{"compound": "WSSe", "space_group": "R3m", "method": "GW (G0W0@PBEsol)", "theoretical direct band gap [eV]": 2.256, "observed": "WSSe (alloy, P63/mmc): optical gap = 1.77 eV (1 layer, micro-photoluminescence peak)"}
{"compound": "Na2CoMnO4", "space_group": "P-3m1", "method": "DFT-PBE", "cell volume per atom [Å³ per atom]": 10.3}
{"compound": "MnFe2Al", "space_group": "I4/mmm", "method": "DFT-PBEsol", "cell volume per atom [Å³ per atom]": 11.0}
{"compound": "Sn3PbGe4Si4", "space_group": "Cm", "method": "DFT-PBEsol", "cell volume per atom [Å³ per atom]": 25.7}
{"compound": "HfZr2O6", "space_group": "P-3m1", "method": "DFT-r2SCAN", "ΔHf [eV atom⁻¹]": -3.78}
{"compound": "MnFe2Ni9", "space_group": "Cmmm", "system": "(001) plane strained biaxially by -0.8%", "method": "MACE-MPA-0 (machine-learned potential)", "cell volume per atom [Å³ per atom]": 11.2}
{"compound": "ScBN2", "space_group": "Pmm2", "method": "LAK", "remark": "doubtful: it includes the strain energy of another functional's geometry", "ΔHf [eV atom⁻¹]": -0.77}
{"compound": "AsGaSe2Te", "space_group": "R3m", "method": "PBE+D3(BJ)", "ΔHf [eV atom⁻¹]": -0.26}
{"compound": "FePtNi2", "space_group": "P-6m2", "system": "[1-100] axis strained by +2.4%, remaining dimensions unchanged", "method": "EAM (force field)", "elastic strain energy [meV atom⁻¹]": 4.645, "tension-positive uniaxial stress [GPa]": 5.087}
{"compound": "ordered Ta0.5Nb0.5C", "space_group": "P-6", "method": "DFT-PBE", "near-Fermi-level density of states (DOS, window half-width ≈ 0.4 eV) [states/eV per atom]": 0.534}
{"compound": "scrutinyite-type SnO2", "method": "DFT-PBEsol", "remark": "doubtful: it includes the strain energy of another functional's geometry", "ΔHf [eV atom⁻¹]": -1.51, "observed": "SnO2 (rutile, P42/mnm): formation enthalpy = -138.8 kcal/mol"}
{"compound": "corundum-type Ga2O3", "system": "under uniaxial strain of +2.4% in the [0001] direction", "method": "DFT-PBE", "elastic strain energy [meV atom⁻¹]": 4.788, "tension-positive uniaxial stress [GPa]": 6.476}
{"compound": "ordered In0.375Ga0.625P", "space_group": "P3m1", "method": "PET-MAD-S 1.6 (machine-learned potential)", "remark": "without LO-TO splitting", "highest Γ-point phonon frequency [cm-1]": 381}
{"compound": "HfSiSe", "space_group": "P4/nmm", "system": "+2% biaxial strain in the (001) plane", "method": "DFT-PBEsol", "direction-averaged in-plane stress σip (positive for tension) [GPa]": 4.644}
{"compound": "alpha-quartz SiO2", "space_group": "P3221", "system": "+2.4% biaxial strain in the (10-10) plane", "method": "vdW-DF-cx", "elastic strain energy [meV atom⁻¹]": 4.738, "direction-averaged in-plane stress σip (positive for tension) [GPa]": 2.634}
{"compound": "ordered AlP0.8As0.2", "space_group": "I-4", "system": "(001) plane strained biaxially by -2%", "method": "DFT-PBE", "hole eff. mass (directional harmonic avg.) [m0]": 0.337}
{"compound": "NaH2As3O9", "space_group": "P-1", "system": "+0.5% biaxial strain in the (001) plane", "method": "DFT-PBEsol", "cell volume per atom [Å³ per atom]": 11.8, "observed": "unstrained NaH2As3O9 (P-1): volume = 11.56 Å³/atom (diffraction)"}
{"compound": "InGa3Se3S", "space_group": "P3m1", "system": "+1% biaxial strain in the (0001) plane", "method": "vdW-DF-cx", "theoretical direct band gap [eV]": 0.360}
{"compound": "ordered Zr0.5Ti0.5O2", "space_group": "I-4m2", "system": "(001) plane strained biaxially by +4.5%", "method": "DFT-PBE", "cell volume per atom [Å³ per atom]": 13.6}
{"compound": "NiCu4", "space_group": "C2/m", "system": "(001) plane strained biaxially by +3%", "method": "PET-OMAD-S (machine-learned potential)", "elastic strain energy [meV atom⁻¹]": 9.384, "direction-averaged in-plane stress σip (positive for tension) [GPa]": 4.086}
{"compound": "In", "space_group": "Pm-3m", "method": "WC", "near-Fermi-level density of states (DOS, window half-width ≈ 0.2 eV) [states/eV per atom]": 0.561, "average Fermi velocity [10⁵ m/s]": 13.08}
{"compound": "Bi2Se2Te", "system": "nanosheet, in-plane εxx = εyy = -1%", "method": "DFT-PBE", "elastic strain energy [meV atom⁻¹]": 1.784, "average in-plane stress σ2D (+ tensile, − compressive) [N/m]": -0.783}
{"compound": "CaCu5-type LaCu5", "method": "DFT-PBEsol", "ΔHf [eV atom⁻¹]": -0.13, "observed": "formation enthalpy = -75.7 kJ/mol (298 K)"}
{"compound": "Li2BiGaO4", "space_group": "P-3m1", "method": "DFT-r2SCAN", "remark": "doubtful", "hole eff. mass (directional harmonic avg.) [m0]": 2.067}
{"compound": "CdZnGa4O8", "space_group": "F-43m", "method": "DFT-PBEsol", "ε(0)": 11.6}
{"compound": "ZnLa2P2Te", "space_group": "P-6m2", "method": "HSE06@PBE", "theoretical direct band gap [eV]": 2.421}
{"compound": "Ag2AlSn", "space_group": "P-6m2", "method": "DFT-PBEsol", "remark": "doubtful", "average nearest-neighbor distance [Å]": 2.708, "c [Å]": 5.528}
{"compound": "CdMnSeTe", "space_group": "R3m", "system": "under uniaxial strain of +2% in the [0001] direction", "method": "DFT (LDA)", "remark": "not the ground state", "largest local magnetic moment (spin contribution) [μ_B]": 4.724, "elastic strain energy [meV atom⁻¹]": 1.880, "tension-positive uniaxial stress [GPa]": 1.080}
{"compound": "Ni3GeO4", "space_group": "Cm", "method": "rev-vdW-DF2", "cell volume per atom [Å³ per atom]": 9.8}
{"compound": "ScTaO4", "space_group": "I-4m2", "method": "DFT-PBEsol", "B0 [GPa]": 177}
{"compound": "InGaSe2", "space_group": "R3m", "system": "+2% biaxial strain in the (0001) plane", "method": "PET-OMat-S+D3(BJ) (machine-learned potential)", "remark": "without LO-TO splitting", "highest Γ-point phonon frequency [cm-1]": 252}
{"compound": "Ba3Ru2O7", "space_group": "I4/mmm", "method": "SevenNet-0 (machine-learned potential)", "Voigt–Reuss–Hill shear modulus [GPa]": 38.75, "isotropic Young's modulus in the Voigt–Reuss–Hill (VRH) scheme [GPa]": 102.8, "elastic stiffness c11 [GPa]": 135.4, "elastic stiffness c12 [GPa]": 70.57, "elastic stiffness c13 [GPa]": 79.13, "elastic stiffness c33 [GPa]": 164.3}